Simulation summary

At the SevenNet-l3i5 (machine-learned potential) level, RuCu4Ni4 [#139] shows a volume of 11.4 Å³ per atom.
At the PBEsol+D4 level, Cs2AuH5 [#107] (ε_biax = -1% in the (001) plane) shows a volume of 21.2 Å³ per atom.
At the r2SCAN+D3(BJ) level, alpha-tetrathiafulvalene (C6H4S4) (pressurized to 4 GPa) shows a volume of 11.4 Å³ per atom. Experiment gives C6H4S4 (P21/c) at ambient pressure a volume of 14.38 Å³/atom (290 K, diffraction).
At the DFT-PBEsol level, In2Al5As4Sb3 [#160] shows a volume of 27.0 Å³ per atom.